Calculated properties

compound; space group; case; functional; calculated band gap [eV]; lab value
cubic perovskite cesium cadmium fluoride; -; -1% uniaxial strain parallel to [110]; RPBE; 3.59; -
Li2HOI; Pnma; +1.8% shear strain between [100] and [010]; PBE0@PBE; 6.07; -
lithium zinc phosphate; I-4; -; GW (G0W0 from PBE); 7.04; -
TeMoO6; P4mm; -; HSE06@PBE; 1.94; -
chalcopyrite ZnSnAs2; I-42d; at 6 GPa; r²SCAN; 0.76; ZnSnAs2 (I-42d) at ambient pressure: band gap = 0.7 eV
ordered Mg0.25Cd0.5Zn0.25Te; Cm; -0.5% uniaxial strain parallel to [001]; HSE06@PBE; 1.71; -
cubic lead titanate; -; initialized in Pm-3m symmetry; GW (G0W0 from PBEsol); 3.08; -
ordered PbSe0.5Te0.5; P4mm; -; PBEsol; 0.36; PbSe0.5Te0.5 (alloy, Fm-3m): band gap = 0.3 eV (300 K, optical gap)
BaSrHf2O6; P4/mmm; -1.6% biaxial strain in the (110) plane; PBEsol; 3.58; -
B2 ScRu; -; +1% equibiaxial strain in (111); PBEsol; 0.00; -
ordered Cd0.5Zn0.5SnO3; R3; fixed CdZnGe2O6 cell; PBE; 1.62; -
Ni3Sn2Bi2; Cm; -2% uniaxial strain parallel to [100]; PBE; 0.00; -
ordered MgSn0.5Ge0.5O3; R3; -1.6% uniaxial strain parallel to [1-100]; PBEsol; 3.19; -
PdCoSi4; R-3m; at 10 GPa; PBEsol; 0.00; -
NbMo3C2N2; Pm; -1.6% equibiaxial strain in (010); r²SCAN; 0.00; -
ordered SnS0.5Se0.5; R-3m; -2% equibiaxial strain in (10-10); TPSS; 0.00; -
Na2KScF6; Fm-3m; -; r2SCANh; 6.99; -
MgHfFe2Pt2; Imm2; -; PBE; 0.00; -
FePdAgIn; F-43m; at 8 GPa; PBEsol; 0.00; -
Al4AsSb3; R3m; -; PBE0; 1.78; -
bismuth selenochloride; Pnma; at 1.5 GPa; PBE0@PBE; 2.91; -
double perovskite Sr2TiMoO6; Fm-3m; fixed Sr2MnMoO6 cell; r²SCAN; 0.00; -
SbTaO4; Cmmm; -; B3LYP; 2.25; SbTaO4 (Pna21): band gap = 3.7 eV (powder, diffuse reflectance)
GeBrI; P3m1; fixed SnBrI cell; PBE0@PBE; 3.33; -